* CsCl-type CoGa, no spin: r²SCAN bulk modulus B 204 GPa
* monoclinic lithium niobium oxide Li5NbO5 (space group C2/m): DD-RSH-CAM with spin-orbit coupling computed electronic band gap 6.35 eV
* (010) orthorhombic zinc beryllium telluride ZnBe2Te3 surface (space group Imm2): r2SCAN+rVV10 valence band maximum below the vacuum level 5.49 eV
* antiperovskite Ca3SbN: AFQMC on the volume (with the RPA's size correction) bulk modulus K calculated with AFQMC 60.6 GPa, volume from auxiliary-field quantum Monte Carlo 22.81 Å3/atom, relative AFQMC correction to the equilibrium volume 0.2 %; vs experiment: volume 22.87 Å³/atom (diffraction)
* tetragonal titanium telluride TiTe4 (space group P4/mcc): PBEsol+DMFT at 600 K with a fixed double counting, paramagnetic computed paramagnetic-phase band gap from dynamical mean-field theory 0.0 eV, DFT+DMFT mass enhancement factor 1.11, Sommerfeld coefficient γ per formula unit from DMFT 4.4 mJ/(mol K²), largest single-axis instantaneous local moment from dynamical mean-field theory 1.61 μB, maximum persistent local magnetic moment along one axis in the paramagnetic state (DMFT) 0.11 μB
* (3-1-21) rhombohedral Ba1 Ge7 P12 surface (space group R-3): r²SCAN (remark: perhaps lowered by a distortion) surface energy 0.03 J/m²
* orthorhombic cobalt monoboride (space group Pnma): a learned potential, at 300 K with vibrations, on a structure that the potential relaxed and DFT didn't volume at room temperature from a machine-learned potential including vibrational effects 7.74 Å3/atom; vs experiment: volume 7.86 Å³/atom (diffraction)
* tetragonal Pd-Au-Cd compound Pd4Au4Cd (space group I4/mmm): r²SCAN formation energy from the elements -0.21 eV/atom
* trigonal H1 N1 Ti2 (space group P3m1): r²SCAN bulk modulus B 203 GPa
* orthorhombic LS2 (space group Ccc2): r2SCAN+rVV10 bulk modulus B 85 GPa
* orthorhombic barium calcium magnesium phosphide BaCaMgP2 (space group Cmc21): r²SCAN average volume per atom 26.5 Å3/atom
* tetragonal Li2 Si1 Te4 Zn1 (space group I-42m): r2SCAN+rVV10 shear modulus of elasticity 14 GPa, tensile modulus 36 GPa
* hexagonal Co-Zn-Ga compound Co3ZnGa2 (space group P6/mmm): r²SCAN bulk modulus B 132 GPa
* orthorhombic manganese tin oxide MnSnO4 (space group Cmmm): r2SCAN+U (remark: the crystal is unstable) energy cost of O2 loss 0.65 eV per molecule
* dolomite-type MgSn(BO3)2: HSE computed smallest direct gap 5.93 eV
* Sc2ZrN3 (space group Immm): r²SCAN magnetic moment 0.00 μ_B/atom